rigid-ion Morse (force field) predicts that GeTiO4 [P-421m] (-0.8% biaxial strain in the (001) plane) has a volume of 9.8 Å³ per atom. PET-OMAD-S+D3(BJ) (machine-learned potential) gives BiAsSe2Te [R3m] a volume of 25.1 Å³ per atom. GFN1-xTB (tight binding) predicts that Ga$_4$InN$_6$Y [Cm] ((010)-plane biaxial strain: +1.2%) has a volume of 12.8 Å³ per atom. Experimentally, unstrained Zr3GeO8 (I-42m) has a volume of 10.91 Å³/atom (diffraction). rigid-ion Morse (force field) predicts that Zr3GeO8 [Immm] (+1% uniaxial strain along [010]) has a volume of 12.1 Å³ per atom. DFT-LDA gives AsLa$_2$N [P3m1] a volume of 27.7 Å³ per atom. PET-OMat-S (machine-learned potential) predicts that AlNb$_2$O$_8$Sc [C222] ((010)-plane biaxial strain: +3.6%) has a volume of 13.1 Å³ per atom. As measured, unstrained Na2WO4 (Fd-3m) has a volume of 13.59 Å³/atom (298 K, diffraction). MACE-MPA-0 (machine-learned potential) predicts that Na2WO4 [Fd-3m] (+2.4% biaxial strain in the (001) plane) has a volume of 14.8 Å³ per atom. Experimentally, ClK (Fm-3m) has a volume of 31.08 Å³/atom (298 K, diffraction). PBE+D3 gives rock-salt ClK [Fm$\bar{3}$m] a volume of 32.6 Å³ per atom. Experimentally, unstrained Li3N (P6/mmm) has a volume of 11.36 Å³/atom (diffraction). GGA-PBEsol gives Li3N [P6/mmm] (+1% uniaxial strain along [0001]) a volume of 11.0 Å³ per atom. RPBE predicts that HfO$_4$Ti [I$\bar{4}$m2] ((110)-plane biaxial strain: +1.5%) has a volume of 13.4 Å³ per atom. PET-OMat-S+D3(BJ) (machine-learned potential) gives CdO$_2$Zn [P3m1] (ε_[0001] = -1%, uniaxial) a volume of 14.2 Å³ per atom. GGA-PBEsol gives AsIn$_2$P [Pm] (44% unlike-species pairs, Pm ordering) a volume of 26.6 Å³ per atom.